First-principles data

We ran DSH on neutral H_i in LiCa4B3N6 [Im-3m] (28 atoms per supercell) (remark: doubtful) and found that its calculated largest gap near EF is 1.716 eV.
We ran rVV10 on Hg_Sb in CdSb2Se4 [C2/m] (1 out of 12) and found that its calculated largest gap near EF is 0.460 eV and its calculated occupied-unoccupied gap is 0.000 eV.
When MgCd2Zn2O5 [Cm] is calculated with B3PW91, the calculated largest gap near EF is 2.220 eV and the calculated occupied-unoccupied gap is 2.220 eV.
When K2P3 [Fddd] is calculated with LDA, the calculated largest gap near EF is 0.861 eV and the calculated occupied-unoccupied gap is 0.861 eV.
We ran HISS on P_Se (site 2 of 3) in In4S3Se3 [Cm] (1 out of 9) (remark: doubtful) and found that its calculated largest gap near EF is 1.617 eV.
When O_F (next to 8 F, 1 La, 1 Na and 2 Sr) in NaSrLaF6 [P3] (5.56% O substitution) is calculated with HSE06, the calculated largest gap near EF is 4.049 eV, the calculated occupied-unoccupied gap is 3.733 eV, the net spin magnetic moment per cell is 1 μ_B and the largest local magnetic moment (spin contribution) is 0.911 μ_B.
We ran PBEsol on As_S (site 2 of 4) in wurtzite-kesterite Ag2ZnSiS4 (1 out of 16) and found that its calculated largest gap near EF is 1.159 eV and its calculated occupied-unoccupied gap is 0.127 eV. Measurements on undoped Ag2ZnSiS4 (Pc) find an optical gap of 3.28 eV (at an unstated temperature, by diffuse reflectance spectroscopy).
When Cd_Li in Cs3Li3As2 [R-3m] (1 out of 12) is calculated with HSE06, the calculated largest gap near EF is 1.655 eV and the calculated occupied-unoccupied gap is 0.000 eV.
When alpha-TeO2 [P4_12_12] is calculated with AM05, the calculated largest gap near EF is 2.868 eV and the calculated occupied-unoccupied gap is 2.868 eV. Measurements on it find an optical gap of 3.69 eV (from a Tauc plot for an indirect gap, at room temperature, by diffuse reflectance, on a powder).
When neutral Rb_i in RbScFeCl6 [P312] (27 atoms per supercell) is calculated with HSE06, the calculated largest gap near EF is 1.567 eV, the calculated occupied-unoccupied gap is 1.329 eV, the net spin magnetic moment per cell is 11 μ_B and the largest local magnetic moment (spin contribution) is 3.357 μ_B.
We ran rVV10 on neutral V_Br in FeOBr [P2/c] (24 atoms per supercell) and found that its calculated largest gap near EF is 0.227 eV and its calculated occupied-unoccupied gap is 0.000 eV.
We ran DD-r²SCANH on Se_Ge in chalcopyrite ZnGeP2 [I-42d] (10% Se substitution) and found that its calculated largest gap near EF is 1.152 eV and its calculated occupied-unoccupied gap is 1.152 eV. Experiment gives undoped ZnGeP2 (I-42d) a band gap of 2.05 eV (experimental pseudodirect gap quoted from Landolt-Börnstein).
When Cd_Li in LiSr3TaO6 [R-3c] (1 out of 4) is calculated with HSEsol, the calculated largest gap near EF is 3.630 eV, the calculated occupied-unoccupied gap is 0.810 eV, the net spin magnetic moment per cell is 1 μ_B and the largest local magnetic moment (spin contribution) is 0.222 μ_B.
We ran r²SCAN-L on a 2D sheet of CaPS3 and found that its calculated largest gap near EF is 3.014 eV and its calculated occupied-unoccupied gap is 3.014 eV.
When neutral V_Br in Al2S2ClBr [Cm] (36 atoms per supercell) is calculated with DSH, the calculated largest gap near EF is 3.524 eV, the calculated occupied-unoccupied gap is 3.524 eV, the net spin magnetic moment per cell is 1 μ_B and the largest local magnetic moment (spin contribution) is 0.272 μ_B.
We ran r²SCAN0 on pyrite-type GeN2 [Pa-3] and found that its calculated largest gap near EF is 4.897 eV and its calculated occupied-unoccupied gap is 4.897 eV.
We ran HSE06 on neutral V_N (next to 1 Ga, 4 In and 1 Sc) in Sc2In3GaN6 [C2/m] (36 atoms per supercell) and found that its calculated largest gap near EF is 1.038 eV and its calculated occupied-unoccupied gap is 0.000 eV.
We ran HSE06 on P substituting for S (site 3 of 4) in Mg3Zn3S4Se2 [P3m1] (6.25% P) (remark: doubtful: the run may have ended in a false, metastable or unconverged electronic or spin state) and found that its calculated largest gap near EF is 2.961 eV, its net spin magnetic moment per cell is 0.000 μ_B and its largest local magnetic moment (spin contribution) is 0.000 μ_B.
We ran r2SCAN on Al_Zn in Zn2TiO4 [Fd-3m] (1 out of 8) and found that its calculated largest gap near EF is 3.410 eV and its calculated occupied-unoccupied gap is 0.000 eV. Experiment gives undoped Zn2TiO4 (cubic inverse spinel, Fd-3m) an optical gap of 3.44 eV (direct Tauc plot, phase assigned within multiphase powder, diffuse reflectance Tauc plot).
We ran HSE06 on neutral Cu_Au in Cs4AuCuAs2 [C2/m] (32 atoms per supercell) and found that its calculated largest gap near EF is 1.596 eV and its calculated occupied-unoccupied gap is 1.596 eV.
When N substituting for O (site 1 of 3) in Ba3WO6 [P21/c] (8.33% N) is calculated with PBEsol (remark: doubtful), the calculated largest gap near EF is 1.583 eV.
We ran HSE06 on M-GdTaO4 and found that its calculated largest gap near EF is 5.526 eV, its calculated occupied-unoccupied gap is 5.526 eV and its largest local magnetic moment (spin contribution) is 6.843 μ_B.
When LuGe2TaO8 [I-4] is calculated with r2SCAN, the calculated largest gap near EF is 3.943 eV and the calculated occupied-unoccupied gap is 3.943 eV.
We ran r²SCANh on Ir substituting for Mg in chalcopyrite MgSiP2 [I-42d] (1 in 10) (remark: doubtful: the run may have ended in a false, metastable or unconverged electronic or spin state) and found that its calculated largest gap near EF is 0.642 eV, its calculated occupied-unoccupied gap is 0.000 eV, its net spin magnetic moment per cell is 1 μ_B and its largest local magnetic moment (spin contribution) is 0.407 μ_B. Measurements on undoped MgSiP2 (chalcopyrite, I-42d) find a band gap of 2.34 eV (UV-vis-NIR transmittance).
When Cs3RbCu2As2 [Pm] is calculated with r²SCAN0, the calculated largest gap near EF is 2.421 eV and the calculated occupied-unoccupied gap is 2.421 eV.
We ran HSE06 on La2ZnO4 [C2/m] and found that its calculated largest gap near EF is 4.637 eV and its calculated occupied-unoccupied gap is 4.637 eV.
We ran AM05 on MgCdZn5O7 [R3m] and found that its calculated largest gap near EF is 0.595 eV and its calculated occupied-unoccupied gap is 0.595 eV.
When Mg2Cd4SeTe5 [Pmm2] is calculated with HSE06, the calculated largest gap near EF is 1.919 eV and the calculated occupied-unoccupied gap is 1.919 eV.
When neutral As_i in B6P3AsSb2 [Cm] (36 atoms per supercell) is calculated with vdW-DF2, the calculated largest gap near EF is 0.327 eV and the calculated occupied-unoccupied gap is 0.000 eV.
When Cl_Se (site 2 of 2) in LaCu2BiO2Se2 [P4mm] (1 out of 8) is calculated with HSE06, the calculated largest gap near EF is 0.583 eV and the calculated occupied-unoccupied gap is 0.000 eV.
We ran HSE06+D3(BJ) on ZrSe3 [P21/m] and found that its calculated largest gap near EF is 0.728 eV and its calculated occupied-unoccupied gap is 0.728 eV. Experimentally, it has an optical gap of 1.25 eV (ZrSe3 type).
When neutral v_Ta in VTaO4 [C2/m] (36 atoms per supercell) is calculated with MS0, the calculated largest gap near EF is 1.164 eV and the calculated occupied-unoccupied gap is 0.049 eV.